First-principles data

crystal, space group, functional, result, measured
monoclinic KSbS₂, C2/c, DFT-HSE06, calculated least direct gap 2.25 eV, "band gap 1.67 eV (polycrystal, 300 K, database entry flagged as not calculated)"
monoclinic LiMn₂F₆, C2/c, DFT-r2SCAN, density 3.80 g/cm³; energy above competing phases 7 meV/atom; cohesive energy 4.43 eV/atom, -
monoclinic KB₃O₄F₂, P2₁, DFT-PBE, volume 16.0 Å³ per atom, -
triclinic MnHfTa₂O₆, P1, DFT-PBE, density 9.70 g/cm³; energy above competing phases 397 meV/atom; cohesive energy 6.79 eV/atom; states at Fermi level 0.09 per eV per atom, -
monoclinic Ni₃O₄, C2/m, r²SCAN+U, formation energy -0.91 eV per atom, -
rhombohedral La₅Mg, R32, DFT-r2SCAN, net magnetic moment 0.00 μB per atom, -
monoclinic LiVSi₂O₆, C2/c, r²SCAN+U, density 3.36 g/cm³; energy above competing phases -14 meV/atom, -
orthorhombic Ni(NH₃)₂Cl₂, Imm2, r²SCAN+rVV10, largest atomic moment 1.50 μB; magnetisation 0.00 T; lead of parallel spins over the best other order -161.9 meV per magnetic atom, -
dolomite-type MgCd(CO3)2, R-3, G0W0@r²SCAN (with r²SCAN's spin-orbit coupling added), calculated least direct gap by G0W0 with spin-orbit coupling 7.71 eV; calculated excess of the least direct gap over the band gap by G0W0 with spin-orbit coupling 0.78 eV, -
tetragonal ReMn₆Ir₆, I4/mmm, DFT-r2SCAN, volume 13.9 Å³ per atom, -
monoclinic Ni₂AuF₆, C2/m, r²SCAN+U, calculated least direct gap 1.31 eV, -
monoclinic HgTi₂N₂Cl₄, P2₁/c, DFT-HSE06, calculated band gap 1.59 eV, -